Simulation summary

r2SCAN run on tetragonal CuAg2GeSe4 (I-4, tetragonal) finished: modulus of rigidity = 13.5 GPa, E = 37.6 GPa, Poisson's ratio (μ) = 0.39, density = 5.78 g/cm^3, bulk modulus −V(∂P/∂V) = 59.1 GPa, elastic anisotropy (universal index) = 1.4
r2SCAN run on Ba6IrPdAg2 (R3) finished: modulus of rigidity = 7.4 GPa, E = 20.0 GPa, Poisson's ratio (μ) = 0.34, density = 5.25 g/cm^3, bulk modulus −V(∂P/∂V) = 21.3 GPa, elastic anisotropy (universal index) = 0.41
r2SCAN run on monoclinic Al2Si2O7 (C2/c, monoclinic) finished: modulus of rigidity = 88.1 GPa, E = 220 GPa, Poisson's ratio (μ) = 0.25, density = 3.19 g/cm^3, bulk modulus −V(∂P/∂V) = 138 GPa, elastic anisotropy (universal index) = 0.50; vs observed: Al2Si2O7 (metakaolinite): density = 2.6 g/cm³ (298 K)
r2SCAN run on AuGe2SiP4 (Fmm2) finished: modulus of rigidity = 39.0 GPa, E = 100 GPa, Poisson's ratio (μ) = 0.29, density = 5.10 g/cm^3, bulk modulus −V(∂P/∂V) = 76.0 GPa, elastic anisotropy (universal index) = 0.65
r2SCAN run on tetragonal strontium copper phosphide (SrCu6P2) (P4/mmm, tetragonal) finished: modulus of rigidity = 34.6 GPa, E = 91.1 GPa, Poisson's ratio (μ) = 0.32, density = 6.48 g/cm^3, bulk modulus −V(∂P/∂V) = 83.2 GPa, elastic anisotropy (universal index) = 2.5
r²SCAN+U run on orthorhombic vanadium tungsten oxide (VW4O12) (Fmmm, orthorhombic) finished: modulus of rigidity = 119 GPa, E = 289 GPa, Poisson's ratio (μ) = 0.22, density = 7.83 g/cm^3, bulk modulus −V(∂P/∂V) = 170 GPa, elastic anisotropy (universal index) = 1.4
r2SCAN run on hexagonal silver rhodium oxide (AgRhO2) (P6_3/mmc, hexagonal) finished: modulus of rigidity = 39.2 GPa, E = 109 GPa, Poisson's ratio (μ) = 0.39, density = 7.91 g/cm^3, bulk modulus −V(∂P/∂V) = 160 GPa, elastic anisotropy (universal index) = 3.7
r2SCAN run on trigonal Ti-Ni-Ga compound Ti3Ni4Ga2 (P-3m1, trigonal) finished: modulus of rigidity = 43.9 GPa, E = 121 GPa, Poisson's ratio (μ) = 0.38, density = 7.44 g/cm^3, bulk modulus −V(∂P/∂V) = 169 GPa, elastic anisotropy (universal index) = 7.8
r2SCAN run on cubic Ca-Sn compound CaSn3 (Pm-3m, cubic) finished: modulus of rigidity = 27.3 GPa, E = 69.3 GPa, Poisson's ratio (μ) = 0.27, density = 6.18 g/cm^3, bulk modulus −V(∂P/∂V) = 49.7 GPa, elastic anisotropy (universal index) = 0.05; vs observed: density = 5.989 g/cm³ (298 K)
r2SCAN run on tetragonal Fe-Co-Pd compound FeCoPd4 (P4/mmm, tetragonal) finished: modulus of rigidity = 65.4 GPa, E = 174 GPa, Poisson's ratio (μ) = 0.33, density = 10.7 g/cm^3, bulk modulus −V(∂P/∂V) = 174 GPa, elastic anisotropy (universal index) = 0.94
r2SCAN run on Bi2SiO5 (C2/c) finished: modulus of rigidity = 31.3 GPa, E = 76.7 GPa, Poisson's ratio (μ) = 0.23, density = 7.43 g/cm^3, bulk modulus −V(∂P/∂V) = 43.9 GPa, elastic anisotropy (universal index) = 1.5; vs observed: Bi2SiO5 (monoclinic ferroelectric, Cc): bulk modulus = 69 GPa (300 K, high-pressure synchrotron powder XRD)
r²SCAN+rVV10 run on rhombohedral La8AsP3Te4 (R-3m, rhombohedral) finished: modulus of rigidity = 37.9 GPa, E = 95.8 GPa, Poisson's ratio (μ) = 0.26, density = 6.04 g/cm^3, bulk modulus −V(∂P/∂V) = 67.9 GPa, elastic anisotropy (universal index) = 1.6